DFT results

Calculations on cinnabar-type mercury telluride with WC yield a calculated band gap of 0.39 eV. In experiments on HgTe (phase not stated), the band gap is 0.0 eV (zero-gap material). With PBEsol0, we obtain for GeZrO4 (Cmmm) a calculated band gap of 3.77 eV. Calculations on A-type Y2O3 (P-3m1) (+1% biaxial strain in the (10-10) plane) with r2SCAN meta-GGA yield a calculated band gap of 4.74 eV. When unstrained Y2O3 (cubic, Ia-3) is measured, the band gap is 5.6 eV. With DFT (PBEsol), we obtain for monoclinic YScIn2N4 (No. 10) (-0.5% axial strain in the [100] direction) a calculated band gap of 1.81 eV. With HSE06 hybrid DFT, we obtain for cubic cadmium oxide (No. 216) a calculated band gap of 0.99 eV. As measured, CdO (Fm-3m) has an optical gap of 2.5 eV. With WC, we obtain for tetragonal K2HF (No. 123) ((110) in-plane biaxial strain of +3%) a calculated band gap of 3.84 eV. With HSEsol, we obtain for rhombohedral ordered Cd0.5Hg0.5Se (No. 160) a calculated band gap of 0.41 eV. With DFT (PBEsol), we obtain for 3R-silver indium oxide ((10-10) in-plane biaxial strain of -2.4%) a calculated band gap of 0.36 eV. As measured, unstrained AgInO2 (R-3m) has a band gap of 2.0 eV. With HSE06@PBE, we obtain for trigonal MgCdZn4O6 (No. 156) (+0.5% axial strain in the [1-100] direction) a calculated band gap of 1.79 eV. Calculations on B2 LiAg (+1% axial strain in the [110] direction) with vdW-DF-C09 yield a calculated band gap of 0.00 eV. With PW91, we obtain for K2BiNbO6 (Fm-3m) (on the lattice of K2TaNbO6) a calculated band gap of 1.14 eV. With HSE03, we obtain for BiSb (P4/mmm) (started as Pm) a calculated band gap of 0.00 eV. Calculations on GeSi4C5 (I-4m2) (on the lattice of SnSi4C5) with r2SCAN meta-GGA yield a calculated band gap of 1.71 eV. With DFT-LDA, we obtain for a sheet of SnHgSeTe a calculated band gap of 0.00 eV. Calculations on Mo4S6SeTe (Pm) with DFT-LDA yield a calculated band gap of 0.45 eV. With GW (G0W0@PBE), we obtain for GaN (P63/mmc) a calculated band gap of 2.32 eV. Experimentally, GaN (2H, P63mc) has a band gap of 3.39 eV (300 K). Calculations on trigonal Sn4S3Se4Te (No. 156) with rev-vdW-DF2 yield a calculated band gap of 0.00 eV. Calculations on orthorhombic HfZr2TiO8 (No. 21) (+0.8% axial strain in the [001] direction) with PBEsol0 yield a calculated band gap of 5.28 eV. With HSE06@PBE, we obtain for cubic BaSrZrSnO6 (No. 216) ((001) in-plane biaxial strain of +2.4%) a calculated band gap of 5.71 eV. With PW91, we obtain for tetragonal hafnium oxide (No. 137) a calculated band gap of 4.68 eV. In experiments on HfO2 (phase not stated), the band gap is 6.0 eV. With DFT-LDA, we obtain for MgZnO2 (P3m1) a calculated band gap of 1.84 eV. As measured, MgZnO2 (alloy, P63mc) has a band gap of 4.5 eV (film). With rev-vdW-DF2, we obtain for tetragonal mercuric bromide (No. 137) ((001) in-plane biaxial strain of -2%) a calculated band gap of 1.17 eV. When unstrained HgBr2 (Cmc21) is measured, the band gap is 3.5 eV (end member of Hg(Br,I)2 series). Calculations on tetragonal CsPbCl2Br (No. 123) (-2% axial strain in the [100] direction) with DFT (PBE) yield a calculated band gap of 1.67 eV. Measurements on unstrained CsPbCl2Br (alloy, Pnma) find a band gap of 2.88 eV. With GW (G0W0@PBE), we obtain for rock-salt barium telluride a calculated band gap of 2.65 eV.